| Formula | Space group | System | measured | Theory | Remark | Result |
|---|---|---|---|---|---|---|
| pyrite-type PdSe2 | - | -1% (111) biaxial strain | unstrained PdSe2 (Pbca): volume 21.20 Å³/atom (diffraction) | PBE | - | mean atomic volume 20.4 Å3/atom |
| monoclinic ordered Sn0.25Si0.75O2 | C2, No. 5 | uniaxially strained by +0.5% along [001] | - | LDA | - | mean atomic volume 14.4 Å3/atom |
| anatase-type ZrO2 | I41/amd | -1% biaxial strain in the (001) plane | unstrained ZrO2 (phase not stated): band gap 5.6 eV | GW (G₀W₀@PBE) | - | calculated E_gap 5.80 eV |
| monoclinic PbZn3Se2Te2 | Cm, No. 8 | - | - | PW91 | doubtful: it includes the strain energy of another functional's geometry | formation enthalpy -0.45 eV/atom |
| MoTe2 | - | 2D sheet | - | PBE | - | in-plane ⟨Y2D⟩ 76.67 N/m |
| rhombohedral ordered Ge0.75Si0.25 | R3m, No. 160 | +3.6% [0001]/[11-20] shear strain | - | PBE | - | lowest ω_opt(Γ) (< 0 if imaginary) 68.17 cm-1 |
| hexagonal TiPdGe | P-62m, No. 189 | - | volume 15.52 Å³/atom (293 K, diffraction) | PET-OMAD-S (machine-learned potential) | - | mean atomic volume 15.2 Å3/atom |
| tetragonal ordered GaP0.8As0.2 | I-4, No. 82 | - | - | GFN1-xTB (tight binding) | - | K0 67 GPa |